## spinel ZnCo2O4
vdW-DF2 results
volume: 10 Å³/atom

## MnIrSn (space group F-43m, No. 216)
r²SCAN0 results
volume: 19 Å³/atom
experiment: volume = 19.69 Å³/atom (diffraction)

## RbPb2Cl5 (space group P21/c, No. 14)
HSE06 hybrid DFT results
volume: 30 Å³/atom

## monoclinic GeP
optB86b-vdW results
volume: 21 Å³/atom
experiment: volume = 20.75 Å³/atom (90 K, diffraction)

## AlOCl (space group Pmmn)
PET-MAD (a learned potential that was trained on r²SCAN), at its own relaxed structure and not DFT's results
volume: 15 Å³/atom
experiment: volume = 16.71 Å³/atom (diffraction)

## NaB3O5 (space group P21/c, No. 14)
vdW-DF2 results
volume: 11 Å³/atom
experiment: volume = 11.12 Å³/atom (diffraction)

## brannerite-type MgV2O6 (space group C2/m, No. 12)
DFT (PBE) results
remark: it relaxed far from the starting structure
volume: 14 Å³/atom
experiment: volume = 11.28 Å³/atom (diffraction)

## Ba3Er2P4S16 (space group Pbcn, No. 60)
HSE06 hybrid DFT results
volume: 25 Å³/atom
experiment: volume = 24.56 Å³/atom (293 K, diffraction)

## rutile (TiO2)
vdW-DF-cx results
volume: 10 Å³/atom
experiment: volume = 10.39 Å³/atom (diffraction)

## monoclinic CrS
r²SCAN0 results
volume: 18 Å³/atom
experiment: CrS (P63/mmc): volume = 14.81 Å³/atom (diffraction)

## zincblende BAs
r²SCAN+rVV10 results
volume: 14 Å³/atom
experiment: volume = 13.63 Å³/atom (diffraction)

## Cd4As2Br3 (space group Pa-3, No. 205)
DFT (PBE) results
volume: 30 Å³/atom
experiment: volume = 27.95 Å³/atom (150 K, diffraction)

## rocksalt CsF
revPBE results
volume: 31 Å³/atom
experiment: volume = 27.11 Å³/atom (diffraction)

## Hg3Se2Br2 (space group C2/m, No. 12)
optB86b-vdW results
volume: 29 Å³/atom
experiment: volume = 28.79 Å³/atom (diffraction)

## KB6 (space group Pm-3m, No. 221)
DFT (PBEsol) results
volume: 11 Å³/atom

## NbMn2 Laves phase
rev-vdW-DF2 results
volume: 13 Å³/atom